DFT results

## AgSb2Y (P4/nmm), element: Sb
r²SCAN, calibrated results
¹²¹Sb isomer shift: -0.07 mm/s

## delafossite YCuO2 (R-3m)
r²SCAN+rVV10 results
K0: 131 GPa

## potassium tungstate (C2/m)
r²SCAN, harmonic results
lowest Γ-point optical phonon frequency (r2SCAN, negative if imaginary): 36 cm⁻¹
max. phonon frequency at q = 0 (r2SCAN, without NAC): 942 cm⁻¹
softest cell-doubling zone-boundary phonon in r2SCAN (imaginary frequencies given as negative): -13 cm⁻¹
highest lattice vibrational frequency from the r2SCAN meta-GGA: 943 cm⁻¹
experimental value: highest zone-centre phonon 927 cm⁻¹ (powder, Raman spectroscopy)

## N36RhW18Zn17 (C2/m)
DFT-r2SCAN results
remark: the magnetic order is undecided
magnetic moment: 0.0 μ_B/atom

## calcium tellurite (Pmmn)
HSE06+D3 results
atomic volume: 15 Å³ per atom
experimental value: CaTeO3 (P-1): volume 16.45 Å³/atom (275 K, diffraction)

## pentaniobium trisilicide (I4/mcm), dilute limit of Pt doping
DFT-r2SCAN results
ΔH_sol(Pt): -1.48 eV
heat of solution of platinum at its solubility limit: 0.07 eV
relaxation volume of the Pt solute: 3.3 Å3

## AlLaS3 (Pnma)
r²SCAN+rVV10 results
D_calc: 4.39 g/cc
E_compound − E_competing phases: 26 meV per atom
cohesion energy: 5.35 eV atom⁻¹

## famatinite-type Cu3SbSe4 (1 0 2) surface
DFT-r2SCAN results
remark: on (102), O next to Cu, H to Se
ΔE‡_diss(H2O*, r²SCAN): 1.62 eV
r2SCAN activation energy for H2O dissociation from the gas phase: 1.17 eV
r²SCAN co-adsorption energy of adjacent H2O fragments: 1.00 eV
transition-state energy ETS for dissociative adsorption of H2O (r²SCAN): 1.166 eV

## bismite (bismuth oxide), Fe_Bi defect
the study of a defect (r²SCAN, against HSE06's band edges) results
ΔHf of the defect at EF = E_VBM + Eg/2 in its most favorable growth limit: 1.17 eV

## LiAlTiO4 (Imma)
DFT-r2SCAN results
D_calc: 3.55 g/cc
E_compound − E_competing phases: 40 meV per atom
cohesion energy: 6.12 eV atom⁻¹

## CsLaMo2O8 (C2/c), Nb_Mo defect
the study of a defect (r²SCAN, along one configuration coordinate) results
Huang–Rhys parameter S of the defect center: 21.5
room-temperature linewidth of the acceptor emission band: 0.708 eV

## CaGeO8P2 (C2/c)
DFT-r2SCAN results
magnetic moment: 0.0 μ_B/atom

## Li2Mn2C12O12·2H2O (P21/c)
DFT-r2SCAN results
magnetic moment: 0.0 μ_B/atom

## Dy2S2Te (Pnma)
a search for surface states (r²SCAN) results
remark: 4f levels left out
surface band gap (semilocal DFT): 0.07 eV

## ordered CdTe0.8Se0.2 (I-4)
r²SCAN+rVV10 results
K0: 45 GPa

## Ta2Nb2C3 (R-3m)
DFT-r2SCAN results
atomic volume: 12 Å³ per atom